{"compound": "YSc4In3N8", "space_group": "Pm", "system": "neutral Sc vacancy (site 3 of 4), 32-atom cell", "method": "DFT-r2SCAN", "mean outward shift of the defect site's first shell of neighbours [Å]": 0.152, "largest shift of a host atom [Å]": 0.185}
{"compound": "Co2AuAgSn4", "space_group": "C2/m", "method": "DFT-HSE06", "volume [Å³/atom]": 19.3}
{"compound": "CuZnBi", "system": "ultrathin sheet", "method": "DFT-PBEsol", "remark": "doubtful", "density of states within about 0.4 eV of the Fermi level [states/eV per atom]": 0.263}
{"compound": "Ge3C2(1 1 0)", "space_group": "Imm2", "system": "4.9 Å film", "method": "DFT-PBEsol", "surface energy [J/m2]": 1.72}
{"compound": "Ti3VO8", "space_group": "P2/m", "system": "point defect S_O (site 4 of 4), 1 in 32", "method": "DFT-HSE06", "lattice constant a [Å]": 4.630, "lattice constant b [Å]": 2.953, "lattice constant c [Å]": 9.267, "mean distance from the doped site to its 3 nearest neighbours [Å]": 2.294, "change in volume per atom [%]": 4.067}
{"compound": "Zn2Sn2BiAsSb2", "space_group": "P1", "method": "SG4", "volume [Å³/atom]": 30.0}
{"compound": "ZrCoNiZn(1 1 0)", "space_group": "F-43m", "system": "6.3 Å film", "method": "DFT-HSE06", "calculated band gap [eV]": 0.00}
{"compound": "Li2TeS3", "space_group": "P21/c", "system": "(010) surface, 5.7 Å film", "method": "DFT-HSE06", "calculated band gap [eV]": 2.17, "experiment": "bulk Li2TeS3 (P21/c): optical gap = 1.95 eV (at an unstated temperature, from the optical absorption spectrum)"}
{"compound": "YNi4Sb2(1 0 0)", "space_group": "P42/mnm", "system": "11.1 Å film", "method": "HISS+SOC", "remark": "doubtful: the cells may differ in a second way, such as a distortion that only some of them made, so their differences needn't come from the stated change", "work function [eV]": 4.32}
{"compound": "InGa3Al4N2P6", "space_group": "Cm", "method": "DFT-PBEsol", "volume [Å³/atom]": 18.7}
{"compound": "ordered Mg0.8Zn0.2In", "space_group": "P-1", "system": "neutral point defect V_In (next to 4 In, 7 Mg and 1 Zn), 30-atom cell", "method": "HISS", "density of states within about 0.4 eV of the Fermi level [states/eV per atom]": 0.328}
{"compound": "SrNiGeN(1 0 0)", "space_group": "P4/nmm", "system": "5.6 Å film", "method": "DFT-r2SCAN", "remark": "doubtful", "density of states within about 0.2 eV of the Fermi level [states/eV per atom]": 0.452}
{"compound": "BeZnS2", "space_group": "Pmn21", "system": "(010) surface, 7.2 Å film", "method": "WC", "electron affinity [eV]": 2.96}
{"compound": "ordered Pt2Ge0.2Si0.8", "space_group": "C2/m", "method": "PET-OMat-S (machine-learned potential)", "shear modulus (Hill average) [GPa]": 58.93, "Young's modulus (Hill average) [GPa]": 160.8, "Poisson's ratio (Hill average)": 0.364}
{"compound": "SrSnS2F", "space_group": "P4/nmm", "method": "DFT-r2SCAN", "lattice constant a [Å]": 3.905, "lattice constant c [Å]": 14.07}
{"compound": "Sc4PdIn3(1 1 0)", "space_group": "P4/mmm", "system": "4.6 Å film", "method": "DFT-PBEsol", "surface energy [J/m2]": 1.18}